Fe3Ni (space group Pmmm, no. 47) was studied in PBEsol (remark: doubtful), where its formation energy equals 0.04 eV per atom.
Within PBEsol, Ag2Cl6NaSc (space group R3, no. 146) ((0001)-plane biaxial strain: +0.75%) (remark: without LO-TO splitting) is found to have a highest zone-center phonon of 281 cm⁻¹.
BaGeSi (space group P-6m2, no. 187) was studied in vdW-DF3-opt2, where its formation energy equals -0.44 eV per atom.
F4LuS4Sc3 (space group I4mm, no. 107) was studied in PBEsol (remark: without LO-TO splitting), where its highest zone-center phonon equals 426 cm⁻¹.
Experimentally, AgTeTl (Pnma) has a = 8.775, b = 4.867, c = 7.763 Å (diffraction, on the paper's own axes). AgTeTl (space group Pnma, no. 62) ((001)-plane biaxial strain: +1.6%) was studied in HSE06, where its lattice constant a equals 8.893 Å, its lattice constant b equals 4.991 Å, its lattice constant c equals 7.844 Å, its density equals 8.392 g/cm³, its mean distance to the nearest neighbour equals 3.018 Å and its shortest distance from Te to its first shell of neighbours equals 2.823 Å.
In the lab, As2CdSn (I-42d) shows a band gap of 0.26 eV (chalcopyrite, 298 K). chalcopyrite As2CdSn was studied in HSE06, where its theoretical band gap equals 0.22 eV.
Hf2Sb3Sn (space group P-4m2, no. 115) ((100)-plane biaxial strain: +2.25%, cell clamped out of plane) was studied in HSE06, where its lowest optical phonon at the zone centre (negative if imaginary) equals 56.19 cm⁻¹.
Co3Pt3Ni2 (space group Fmmm) was studied in HSE06, where its volume equals 13.5 Å³ per atom.